crystal	symmetry	method	result	measured
orthorhombic AgMg2InTe4	Pmn21	HSE06	computed E_g (direct) 2.02 eV	-
B3 zinc oxide	-	HSE06	computed E_g (direct) 2.38 eV; density ρ 5.66 g/cm3; E_hull (compound itself excluded from the hull) 11 meV per atom	band gap = 3.27 eV (zinc blende); ZnO (phase not stated): density = 5606 kg/m³, or 5.606 g/cm³ (hexagonal)
tetragonal K2SrBr4	I-42d	HSE06	computed E_g (direct) 5.43 eV	-
trigonal Ba2H3Br	P-3m1	HSE06	computed E_g (direct) 3.43 eV	-
cubic thallium tantalum selenide	I-43m	HSE06	computed E_g (direct) 2.91 eV	-
Cd2SbO2(PO4)	Cmc21	HSE06	computed E_g (direct) 3.87 eV; density ρ 5.61 g/cm3	-
orthorhombic BaGaF5	P212121	r2SCAN	computed E_g (direct) 7.11 eV	-
orthorhombic cesium metaarsenite	Pbcm	HSE06	computed E_g (direct) 5.09 eV	-
mullite-type Al5O6(BO3)	-	r2SCAN	computed E_g (direct) 5.66 eV	-
NaBaAs	P4/nmm	HSE06	computed E_g (direct) 1.13 eV	-
orthorhombic yttrium oxysulfide	Amm2	r2SCAN	computed E_g (direct) 3.64 eV	-
tetragonal Tl2MoO6	I-42m	r2SCAN+U	computed E_g (direct) 0.84 eV	-
tetragonal Sr3Be4N4Te	I4/mcm	r2SCAN	computed E_g (direct) 1.86 eV	-
CrOCl	Pmmn	r2SCAN+rVV10	computed E_g (direct) 1.72 eV	band gap = 2.8 eV
tetragonal calcium magnesium silicide	P4/nmm	r2SCAN	computed E_g (direct) 0.27 eV	CaMgSi (Pnma): band gap = 0.26 eV (photoemission)
orthorhombic ZnBe2O3	Cmc21	HSE06	computed E_g (direct) 5.15 eV	-
orthorhombic thallium calcium bromide	Cmcm	HSE06	computed E_g (direct) 4.69 eV	-
rhombohedral Ba2MgB6O12	R-3	r2SCAN	computed E_g (direct) 6.45 eV	-
monoclinic CaCeBi2O6	Pm	r2SCAN	computed E_g (direct) 2.09 eV	-
monoclinic SiO(SO4)	C2/c	HSE06	computed E_g (direct) 7.52 eV	-
Sr2CaTeO6	P21/c	HSE06	computed E_g (direct) 5.48 eV	-
CuGeCl3	R3	HSE06	computed E_g (direct) 3.21 eV	-
orthorhombic beryllium hydroxide	Aea2	HSE06	computed E_g (direct) 7.61 eV	-
TlBe2F5	P321	HSE06	computed E_g (direct) 6.84 eV	-